Calculated properties

PBEsol run on MgCd6Te7 in Imm2, #44, neutral native magnesium interstitial (Mg_{i}), 28-atom supercell finished: calculated widest DOS gap near the Fermi level E_F = 0.318 eV, calculated HOMO-LUMO gap = 0.318 eV
HSE06 run on disodium hexatitanate in C2/m, #12, neutral oxygen vacancy (VO) (site 1 of 7), 42-atom supercell finished: calculated widest DOS gap near the Fermi level E_F = 3.130 eV, calculated HOMO-LUMO gap = 1.281 eV, total spin magnetic moment of the cell = 2 μ_B, maximum spin magnetic moment on a single atom = 0.639 μ_B; vs experiment: undoped Na2Ti6O13 (C2/m): band gap 3.5 eV (powder)
HSE06 run on ordered In0.875Ga0.125Se, neutral gallium on the selenium site (GaSe) (site 3 of 4) in a sheet, 32-atom supercell (remark: doubtful) finished: calculated widest DOS gap near the Fermi level E_F = 0.601 eV, total spin magnetic moment of the cell = 0.000 μ_B, maximum spin magnetic moment on a single atom = 0.000 μ_B
HISS run on melilite-type Ba2MgGe2O7 finished: calculated widest DOS gap near the Fermi level E_F = 6.568 eV, calculated HOMO-LUMO gap = 6.568 eV
HISS run on orthorhombic magnesium germanium nitride, titanium-for-germanium substitution (TiGe), 1 out of 8 finished: calculated widest DOS gap near the Fermi level E_F = 5.443 eV, calculated HOMO-LUMO gap = 5.443 eV; vs experiment: MgGeN2 (Pna21): band gap 4.28 eV (film, optical transmittance)
r²SCAN run on ZnGa2Se4 in P-42m, Cd substituting for Zn, 16.7% Cd finished: calculated widest DOS gap near the Fermi level E_F = 1.654 eV, calculated HOMO-LUMO gap = 1.654 eV; vs experiment: undoped ZnGa2Se4 (phase not stated): band gap 2.2 eV (298 K, approximate; structure uncertain)
mBEEF run on LiNbO3-type zinc metagermanate finished: calculated widest DOS gap near the Fermi level E_F = 2.351 eV, calculated HOMO-LUMO gap = 2.351 eV
LDA run on Ga5AlAs5Sb in Cm, #8, neutral hydrogen at an interstitial site (H_{i}), 36-atom supercell finished: calculated widest DOS gap near the Fermi level E_F = 0.320 eV, calculated HOMO-LUMO gap = 0.000 eV
r²SCAN run on ferroelectric LN in R3c, #161, gold-for-lithium substitution (AuLi), 1 out of 8 finished: calculated widest DOS gap near the Fermi level E_F = 2.588 eV, calculated HOMO-LUMO gap = 2.588 eV; vs experiment: undoped LiNbO3 (R3c): optical gap 3.78 eV
LDA run on CdI2-type silicon(IV) sulfide, bromine-for-sulfur substitution (BrS), 1 out of 36 finished: calculated widest DOS gap near the Fermi level E_F = 1.158 eV, calculated HOMO-LUMO gap = 0.000 eV
PBEsol run on BaTi2AlO6 in Cm, #8 finished: calculated widest DOS gap near the Fermi level E_F = 2.060 eV, calculated HOMO-LUMO gap = 0.000 eV
r²SCAN run on wurtz-stannite MgCu2SiS4, rhodium-for-copper substitution (RhCu), 1 out of 8 finished: calculated widest DOS gap near the Fermi level E_F = 0.931 eV, calculated HOMO-LUMO gap = 0.826 eV; vs experiment: undoped MgCu2SiS4 (orthorhombic, Pmn21): band gap 3.2 eV
HSE06 run on KNaEuNbO5 in P4/nmm, Sn substituting for Nb, 1 in 4 (remark: doubtful) finished: calculated widest DOS gap near the Fermi level E_F = 3.195 eV
HSE06 run on KCuSe in P6_3/mmc, #194, bromine-for-selenium substitution (BrSe), 1 out of 8 (remark: doubtful) finished: calculated widest DOS gap near the Fermi level E_F = 0.832 eV
HSE06 run on ordered In0.5Al0.5As in P3m1, #156, magnesium-for-aluminum substitution (MgAl), 1 out of 9 finished: calculated widest DOS gap near the Fermi level E_F = 1.314 eV, calculated HOMO-LUMO gap = 0.000 eV
r²SCAN run on CoO8Cl2, Se substituting for Cl in a sheet, 1 in 6 finished: calculated widest DOS gap near the Fermi level E_F = 1.237 eV, calculated HOMO-LUMO gap = 0.000 eV
HSE06 run on Ti2Si3C5 in Imm2, neutral C vacancy (next to 4 Si), 50-atom cell finished: calculated widest DOS gap near the Fermi level E_F = 0.911 eV, calculated HOMO-LUMO gap = 0.000 eV
HISS run on MgCd7Te8 in I-42m finished: calculated widest DOS gap near the Fermi level E_F = 2.053 eV, calculated HOMO-LUMO gap = 2.053 eV
HSE06 run on CaF2 in Fm-3m, O substituting for F, 6.25% O finished: calculated widest DOS gap near the Fermi level E_F = 4.381 eV, calculated HOMO-LUMO gap = 3.496 eV, total spin magnetic moment of the cell = 1 μ_B, maximum spin magnetic moment on a single atom = 0.894 μ_B; vs experiment: undoped CaF2 (Fm-3m): band gap 11.8 eV
GFN1-xTB (tight binding) run on AlB4N5 in Imm2, #44, arsenic-for-nitrogen substitution (AsN) (next to 3 B), 1 out of 25 (remark: doubtful: the cell isn't fully relaxed) finished: calculated widest DOS gap near the Fermi level E_F = 3.014 eV, calculated HOMO-LUMO gap = 3.014 eV
HSE06 run on tetragonal strontium titanium oxide in I4/mcm, #140 finished: calculated widest DOS gap near the Fermi level E_F = 3.350 eV, calculated HOMO-LUMO gap = 3.350 eV; vs experiment: band gap 3.22 eV (perovskite, single crystal, 8 K, photoluminescence)
HISS run on Cs2TeCl4I2 in I4/m, #87, neutral tellurium vacancy (VTe), 36-atom supercell finished: calculated widest DOS gap near the Fermi level E_F = 2.586 eV, calculated HOMO-LUMO gap = 2.586 eV
HSE06 run on Ge6SSeTe4 in P3m1, P substituting for S, 1 in 4 finished: calculated widest DOS gap near the Fermi level E_F = 0.415 eV, calculated HOMO-LUMO gap = 0.000 eV
v2-sregTM run on ordered ZnSe0.125Te0.875 in Cm, #8, neutral native zinc interstitial (Zn_{i}), 32-atom supercell finished: calculated widest DOS gap near the Fermi level E_F = 0.264 eV, calculated HOMO-LUMO gap = 0.019 eV
DD-r²SCANH run on LaZnF5 in C2/c, #15, neutral zinc vacancy (VZn), 28-atom supercell finished: calculated widest DOS gap near the Fermi level E_F = 7.045 eV, calculated HOMO-LUMO gap = 4.281 eV, total spin magnetic moment of the cell = 2 μ_B, maximum spin magnetic moment on a single atom = 0.326 μ_B
DD-RSH-CAM run on ordered Rb0.5Na0.5TaO3 in P4/mmm, #123 finished: calculated widest DOS gap near the Fermi level E_F = 4.246 eV, calculated HOMO-LUMO gap = 4.246 eV
HSE06 run on MgVO3 in Cmcm, #63, tantalum-for-vanadium substitution (Ta_{V}), 1 out of 6 (remark: doubtful) finished: calculated widest DOS gap near the Fermi level E_F = 2.825 eV
HSE06 run on Ga2Al2BAs5 in Cm, #8, neutral aluminum vacancy (VAl) (site 1 of 2), 30-atom supercell finished: calculated widest DOS gap near the Fermi level E_F = 0.981 eV, calculated HOMO-LUMO gap = 0.000 eV
HSE06 run on dichlorobis(hydrazine)manganese(II) in C2/m, #12, neutral manganese on the chlorine site (MnCl), 30-atom supercell finished: calculated widest DOS gap near the Fermi level E_F = 1.338 eV, calculated HOMO-LUMO gap = 1.017 eV, total spin magnetic moment of the cell = 14 μ_B, maximum spin magnetic moment on a single atom = 4.486 μ_B
PBEsol run on ZrTi2GeO8 in Cm, #8, neutral native titanium interstitial (Ti_{i}), 36-atom supercell finished: calculated widest DOS gap near the Fermi level E_F = 1.680 eV, calculated HOMO-LUMO gap = 0.222 eV
r²SCAN run on K4Zr5O12 in P-3m1, #164 finished: calculated widest DOS gap near the Fermi level E_F = 3.694 eV, calculated HOMO-LUMO gap = 3.694 eV
LDA run on ordered Si3.5Ge2.5C in C2, #5, tin-for-silicon substitution (SnSi) (site 4 of 4), 1 out of 21 finished: calculated widest DOS gap near the Fermi level E_F = 0.465 eV, calculated HOMO-LUMO gap = 0.465 eV